Within r2SCAN+rVV10, LiEuAs (space group P63/mmc) is found to have a B0 of 46 GPa.
BaSrVO4 (space group I4mm, no. 107) was studied in r2SCAN+U, where its V/N equals 14.3 Å³/atom.
LaAlH6 (space group R-3m) was studied in r2SCAN+rVV10, where its density equals 3.73 g/cm3, its energy relative to the most stable decomposition products equals -52 meV per atom and its cohesive energy equals 3.19 eV atom⁻¹.
Within r2SCAN, tetradymite-type Hf2PTe2 is found to have a G-modulus of 22 GPa and a modulus of elasticity in tension of 54 GPa.
Within r2SCAN, Rb3NaHf2S6 (space group C2/m, no. 12) is found to have a density of 4.55 g/cm3 and a cohesive energy of 4.52 eV atom⁻¹.
Mn2RhSe4 (space group Imma, no. 74) was studied in r2SCAN+rVV10, where its ΔHf equals -0.69 eV atom⁻¹.
Within PBE, LuY(BO3)2 (space group P21/c, no. 14) is found to have a V/N of 12.1 Å³/atom.
Within r2SCAN+rVV10, YScSe3 (space group Cmcm) is found to have a net spin moment of 0.00 μ_B/atom.
ZrI3 (space group P63/mcm, no. 193) was studied in r2SCAN+rVV10, where its ΔHf equals -1.11 eV atom⁻¹. In experiments on it, the formation enthalpy is -431 kJ/mol, or -1.12 eV/atom (hexagonal).
Li3PS4 (space group Pmn21, no. 31) was studied in r2SCAN, where its ΔHf equals -1.08 eV atom⁻¹.
NaYF4 (space group P3, no. 143) was studied in HSE06, where its calculated minimum direct band gap equals 9.95 eV.
Within r2SCAN, Mn2As (space group Pm, no. 6) is found to have a V/N of 15.3 Å³/atom. In experiments on Mn2As (P4/nmm), the volume is 14.86 Å³/atom (diffraction).
Within r2SCAN, La2LuTiO6 (space group P21/c, no. 14) is found to have a density of 7.31 g/cm3, an energy relative to the most stable decomposition products of 27 meV per atom and a cohesive energy of 7.02 eV atom⁻¹.
SnIr2S3 (space group P21) was studied in r2SCAN+rVV10, where its density equals 9.79 g/cm3, its energy relative to the most stable decomposition products equals 117 meV per atom, its cohesive energy equals 5.07 eV atom⁻¹ and its electronic density of states at the Fermi level N(EF) equals 0.20 per eV per atom.
Within PBE, CaLa2Ru2 (space group P-6m2, no. 187) is found to have a density of 5.27 g/cm3, an energy relative to the most stable decomposition products of 112 meV per atom, a cohesive energy of 4.82 eV atom⁻¹ and an electronic density of states at the Fermi level N(EF) of 1.51 per eV per atom.
Within r2SCAN, CaMn2P2 (space group P-3m1, no. 164) is found to have a maximum magnetic moment on an individual atom of 3.84 μB, a magnetization of 0.00 T and an energy by which FM order is favored over the best competing order of -407 meV per magnetic atom. Measurements on CaMn2P2 (P-3m1) find an ordered moment of 4.2 μB (for Mn, give or take 0.5, at a low temperature, by neutron diffraction, on a single crystal).
CsBeVO4 (space group F-43m, no. 216) was studied in r2SCAN+rVV10, where its V/N equals 16.3 Å³/atom.
InGaN2 (space group I-42d) was studied in r2SCAN, where its density equals 6.62 g/cm3, its energy relative to the most stable decomposition products equals 33 meV per atom and its cohesive energy equals 4.05 eV atom⁻¹.
CuFe3O6 (space group Pc, no. 7) was studied in r2SCAN, where its maximum magnetic moment on an individual atom equals 3.68 μB, its magnetization equals 0.00 T and its energy by which FM order is favored over the best competing order equals -238 meV per magnetic atom.
GaSeBr (space group P21/c) was studied in r2SCAN+rVV10, where its net spin moment equals 0.00 μ_B/atom.
Within r2SCAN, Rb5TlO4 (space group Pmmn, no. 59) (remark: the crystal is unstable) is found to have a reaction energy for O2 evolution of 3.92 eV per molecule.
Within HSE06, scheelite LiLuF4 is found to have a calculated minimum direct band gap of 10.21 eV. Experiment gives it a band gap of 11.0 eV (scheelite).
Within r2SCAN+U, Cr3V2O10 (space group C2/m, no. 12) is found to have a maximum magnetic moment on an individual atom of 2.21 μB, a magnetization of 0.64 T, an absolute value of the spin polarization at EF of 100 % and an energy by which FM order is favored over the best competing order of 27.3 meV per magnetic atom.
Cs3CuPb2Ge2 (space group Pmmn) was studied in r2SCAN+rVV10, where its net spin moment equals 0.00 μ_B/atom.